Calculations on Cd2SrAs2 (P-3m1, No. 164) (uniaxial [0001] strain of +0.8%) with LDA yield an energy relative to the unstrained structure of 0.397 meV per atom and an axial stress under uniaxial loading (tensile positive) of 0.641 GPa.

With r²SCAN, we obtain for B2 AuTi (Pm-3m, No. 221) (5 GPa) a DOS within ~0.2 eV of E_F of 0.768 states/eV per atom, an avg. Fermi velocity v_F of 3.606 10⁵ m/s, a spin polarization near the Fermi level of 19.44 % and a largest local magnetic moment (spin contribution) of 0.810 Bohr magnetons. When AuTi (orthorhombic Pmma) at ambient pressure is measured, the ordered moment is 0.15 μB (for Ti, neutron diffraction).

Calculations on Ba4PbO5 (I4) (on the lattice of Sr4PbO5) with WC yield a calculated bandgap energy of 1.63 eV.

With PET-OMat-S+D3(BJ) (machine-learned potential), we obtain for ZnHg3S2Se2 (Cmm2, No. 35) (uniaxial [100] strain of -2%) an energy relative to the unstrained structure of 1.496 meV per atom and an axial stress under uniaxial loading (tensile positive) of -0.891 GPa.

Calculations on Hf2TiSiC4 (P3m1) (P3m1 order with 10% unlike pairs) with HSE06 yield a mean atomic volume of 13.7 Å^3/atom.

Calculations on InSO3H (P-1, No. 2) with r²SCAN yield a mean atomic volume of 12.7 Å^3/atom.

Calculations on Nb4Ti (I4/m, No. 87) (at the lattice parameters of TiMo4) with PBEsol yield a calculated bandgap energy of 0.00 eV.

With rVV10, we obtain for Ge2Sn3ZnO6 (P4mm, No. 99) a calculated smallest direct gap of 1.402 eV.

With PBEsol, we obtain for ZnMgPb2Se4 (Pmmm, No. 47) an E_form of -0.54 eV atom⁻¹.

Calculations on Gd2NiZn3 (Pmm2) (+0.75% uniaxial strain along [010]) with PBEsol yield a magnetic moment of 2.40 Bohr magnetons per atom.

Calculations on Mo2W3Ta3 (Immm, No. 71) with MACE-MPA-0 (machine-learned potential) yield a mean atomic volume of 16.7 Å^3/atom.

With r²SCAN-L, we obtain for C3Si (Pmma, No. 51) (ε_biax = +4.5% in the (001) plane, all other strains zero) a calculated smallest direct gap of 1.081 eV.

With PET-OMAD-S (machine-learned potential), we obtain for Cd5Mg2STe6 (Cm, No. 8) a G_VRH of 13.02 GPa, a polycrystalline Young's modulus (Hill) of 35.25 GPa, a ν_VRH of 0.353, an isotropic aggregate V_P of 3.336 km s⁻¹, a transverse elastic wave velocity in the polycrystal of 1.588 km s⁻¹ and a Debye characteristic temperature from elastic data of 166.9 K.

Calculations on C10H6N4O4 (Fmmm, No. 69) (1 GPa) with rVV10 yield a lowest optical-branch frequency at the BZ center (negative for an imaginary mode) of 86.50 cm⁻¹.

With MACE-MPA-0 (machine-learned potential), we obtain for Co3Mn2Ge (P-3m1, No. 164) an elastic tensor component C44 of 81.87 GPa, a ν_VRH of 0.281, an isotropic aggregate V_P of 6.142 km s⁻¹, a transverse elastic wave velocity in the polycrystal of 3.387 km s⁻¹ and a Debye characteristic temperature from elastic data of 493.1 K.

Calculations on Zn2V3MnO8 (R-3m) (+0.75% biaxial strain in the (0001) plane) with PBEsol yield a strain perpendicular to the (0001) plane of -0.622 %.